First-principles data

* Al3B3N4P2 in P3m1, trigonal: PET-MAD-S 1.6 (machine-learned potential) (remark: doubtful: it includes the strain energy of another functional's geometry) formation energy -0.22 eV per atom
* KPb2AsF2 in P-6m2, at 2 GPa: LDA theoretical band gap 0.00 eV
* SiO2 in I4/mmm, tetragonal, +1% biaxial strain parallel to (001): r²SCAN lattice constant a 9.031 Å, lattice constant c 5.186 Å, density 1.887 g/cm³, mean distance to the nearest neighbour 1.607 Å, shortest distance from O to its first shell of neighbours 1.604 Å, longest distance from O to its first shell of neighbours 1.614 Å [experiment: unstrained SiO2 (amorphous): density = 2.27 g/cm³ (300 K)]
* zinc blende ZnO: PET-OMat-S (machine-learned potential) volume 12.4 Å³ per atom [experiment: ZnO (P63mc): volume = 11.90 Å³/atom (293 K, diffraction)]
* B2AsSb in R3m, rhombohedral: SevenNet-l3i5 (machine-learned potential) formation energy 0.21 eV per atom
* Cu2InAlS4 in I-4, tetragonal, +2% biaxial strain parallel to (001): PBE lattice constant a 5.563 Å, lattice constant c 10.62 Å, density 4.011 g/cm³, mean distance to the nearest neighbour 2.337 Å, shortest distance from Cu to its first shell of neighbours 2.333 Å, longest distance from Cu to its first shell of neighbours 2.362 Å
* Mn2As in P4/nmm, tetragonal, ferromagnetic order: PBE+rVV10L net magnetic moment 1.64 μB per atom
* La2Ni2In in P4/mbm, tetragonal: PBEsol density of states within about 0.2 eV of the Fermi level 0.653 states/eV per atom
* NiAs in F-43m, cubic: PBEsol density of states within about 0.2 eV of the Fermi level 0.782 states/eV per atom, mean Fermi velocity 6.697 10⁵ m/s, energy relative to the Cmc21 structure 406.6 meV/atom
* LaNbInC in P6_3mc, hexagonal: SevenNet-0 (machine-learned potential) volume 19.7 Å³ per atom
* Si2N2O in Cmc21, -3% biaxial strain in the (010) plane, other dimensions held: PET-OMat-S (machine-learned potential) (remark: without LO-TO splitting) highest zone-center phonon frequency 1078 cm⁻¹
* rock-salt GaN in Fm-3m, -3% biaxial strain in the (001) plane: LDA volume 9.0 Å³ per atom [experiment: unstrained GaN (P63mc): volume = 11.52 Å³/atom (diffraction)]